Computed values

Formula; Space group; Case; Theory; Result; lab value
ordered Si2.5Ge0.5C2; R3m; pressurized to 7.5 GPa; DFT (PBEsol); volume change -4.260 %; -
rutile germanium(IV) oxide; P4_2/mnm; biaxially strained by +1.5% in the (001) plane; GW (G₀W₀@PBE); calculated bandgap energy 2.90 eV; unstrained GeO2 (rutile, P42/mnm): band gap 4.68 eV (10 K, optical absorption)
GaAlO3; Pmn21; -; HSE06@PBE; calculated smallest direct gap 4.362 eV; GaAlO3 (alloy, R-3c): band gap 6.45 eV (film, XPS energy-loss onset)
TaMo2CuAl7; Cm; -; r2SCAN+rVV10; calculated bandgap energy 0.00 eV; -
SnSi3C4; P-43m; -1.6% uniaxial strain along [111]; r2SCAN meta-GGA; calculated smallest direct gap 2.010 eV; -
PdNiSi; F-43m; -; SCAN; calculated bandgap energy 0.00 eV; -
Pt5Ga3; Cmmm; at 15 GPa; DFT (PBE); "unit-cell edge length a 7.374 Å; b 7.912 Å; c lattice constant 3.915 Å; density ρ 17.22 g/cm3; mean NN distance 2.588 Å; minimum first-shell coordination distance d_min of Pt 2.498 Å"; Pt5Ga3 (Cmmm): a = 7.44, b = 8.031, c = 3.948 Å (diffraction, on the paper's own axes)
MgPbS2; P4/mmm; -; DFT (PBEsol); E_form -0.86 eV/atom; -
NbSiC2; P3m1; -; PET-OMat-S (machine-learned potential); E_form 0.06 eV/atom; -
zinc-blende BP; F-43m; +1.5% biaxial strain in the (001) plane; DFT (PBEsol); calculated smallest direct gap 3.122 eV; BP (F-43m): smallest direct gap 4.25 eV (film, photo- and electroreflectance)
ordered IrGe0.25Si0.75; Pmc2_1; -; DFT (PBEsol); cell volume per atom 14.4 Å^3/atom; -
AsSI (arsenic sulfoiodide); Pnma; biaxially strained by -2% in the (001) plane; rev-vdW-DF2; "E_strained − E_unstrained 3.702 meV per atom; mean in-plane stress (negative in compression) -1.099 GPa"; -